DFT results

compound & symmetry & system & experiment & functional & remark & result \\
\hline
(101) Mg$_{4}$IrCu surface & P4/mmm & 9.1 Å slab & - & PBEsol & - & computed band gap 0.00 eV \\
Bi$_{2}$Sb$_{2}$S$_{3}$Te$_{3}$ & Pm & two-dimensional crystal, N = 2 layers & - & r2SCAN+D3(BJ) & - & electron effective mass m* 0.15 m_e \\
Ga$_{7}$P$_{2}$AsSb$_{4}$ & R3m & neutral P self-interstitial (P$_{\mathrm{i}}$), relative to the pure elements, supercell of 42 atoms & - & PET-MAD-S 1.6 (machine-learned potential) & - & defect formation energy 1.98 eV \\
Ba3Zr2TiO9 & P-3m1 & - & - & PBEsol & - & lattice parameter a 5.807 angstrom; c-axis length 7.118 angstrom \\
Mg3Rh3Ge & R-3m & - & - & OFR2 & - & average DOS within approximately ±0.4 eV of the Fermi level 0.223 states/eV per atom \\
(110) Mo$_{2}$RhNi surface & Pmmm & 4.4 Å slab & - & LDA & - & average DOS within approximately ±0.2 eV of the Fermi level 1.055 states/eV per atom \\
Ti$_{2}$CGe & R$\bar{3}$m & - & - & r2SCAN & - & lattice parameter a 3.093 angstrom; c-axis length 19.44 angstrom \\
L12 CrNi$_{3}$ & - & neutral interstitial O (O$_{\mathrm{i}}$), periodic cell with 32 atoms & - & r2SCAN & - & average DOS within approximately ±0.4 eV of the Fermi level 1.113 states/eV per atom; spin polarization around the Fermi energy 53.84 %; net spin magnetisation per cell 22.55 μB; largest atomic spin magnetic moment 2.752 μB \\
P & Amm2 & - & P (black phosphorus (orthorhombic), Cmce): band gap 0.33 eV (4.4 K, scanning tunneling spectroscopy) & rVV10 & - & computed largest gap near E$_{F}$ 0.670 eV; computed energy gap between occupied and unoccupied states 0.670 eV \\
SrNiSi$_{2}$ & R3m & neutral Sr-site vacancy (VSr), relative to the pure elements, supercell of 32 atoms & - & BEEF-vdW & doubtful: it includes the strain energy of another functional's geometry & defect formation energy 2.09 eV \\
Ge4SeTe3 & Pm & Sb substituting for Se, 1 in 4 & - & r2SCAN & - & energy of substitution 0.86 eV \\
Mo$_{2}$ReSSe$_{5}$ & Cm & two-dimensional crystal, 1 ML & - & BEEF-vdW & - & computed band gap 0.00 eV \\